First-principles data

With r²SCAN, we obtain for Cu2GeHgS2Te2 [C2, no. 5] ((010)-plane biaxial strain: -2%) (remark: doubtful: the gap is so narrow that the bands may be crossed or inverted) a calculated smallest valence-to-conduction band gap at the same k-point of 0.035 eV.
With PBEsol+U, we obtain for cubic BaFeO3 [Pm-3m] (at 6 GPa) a lowest ω_opt(Γ) (< 0 if imaginary) of 183.5 cm⁻¹.
Calculations on ordered MgSe0.4Te0.6 [I-4m2, no. 119] (+1.6% [001] uniaxial strain) with r²SCAN (remark: without LO-TO splitting) yield an ω_max(Γ) of 305 cm⁻¹.
With r²SCAN, we obtain for O2Ti(B) [C2/m, no. 12] (remark: without LO-TO splitting) an ω_max(Γ) of 852 cm⁻¹. Measurements on TiO2 (C2/m) find a highest zone-centre phonon of 857 cm⁻¹ (nanostructure, Raman spectroscopy).
With EAM (force field), we obtain for TiPdAl [P63/mmc] (+2% biaxial strain in the (0001) plane, other dimensions held) an energy relative to the unstrained structure of 9.390 meV per atom and a half-trace of the in-plane stress tensor (compression negative) of 4.353 GPa.
With BLYP, we obtain for LaOs2Al2B [P4/mmm] an enthalpy of formation of -0.61 eV atom⁻¹.
With HSE, we obtain for YZn3Al2 [P6/mmm] an enthalpy of formation of -0.24 eV atom⁻¹.
With evGW0@r2SCAN, we obtain for SrBi2O4 [R-3m] (+4.5% uniaxial strain along [11-20], other dimensions held) a calculated band gap of 3.27 eV.
Calculations on Cd4SnTe5 [R-3m, no. 166] with LDA yield an enthalpy of formation of -0.27 eV atom⁻¹.
With LDA, we obtain for Al9CuRh2 [P-3m1, no. 164] a mean atomic volume of 14.1 Å³/atom.
Calculations on Cu2InAlSSe3 [P1] with HSE yield an enthalpy of formation of -0.73 eV atom⁻¹.
With r²SCAN, we obtain for CuPd3Zn2 [P4/mmm, no. 123] an enthalpy of formation of -0.47 eV atom⁻¹.